DFT results

1. Nb3W (Fm-3m): GGA-PBEsol atomic volume 16.9 Å3/atom
2. CaAuLi (Imm2), at 1.5 GPa: HSE atomic volume 21.7 Å3/atom
3. HgBr3 (C2): GAM atomic volume 38.8 Å3/atom
4. Ba2ScO3F (P4/nmm): r²SCAN+SOC atomic volume 16.7 Å3/atom
5. RuRh2Zn (Cmmm): r²SCAN atomic volume 13.6 Å3/atom
6. SO3 (P21/c), +1% biaxial strain in the (010) plane: r²SCAN+D3(BJ) atomic volume 13.2 Å3/atom; vs experiment: unstrained SO3 (P21/c): volume = 13.78 Å³/atom (diffraction)
7. InGa3P2As2 (P3m1), at 4 GPa: DFT-LDA atomic volume 21.0 Å3/atom
8. Zr3Ru2NiGa3 (P-62m): GGA-PBEsol atomic volume 16.1 Å3/atom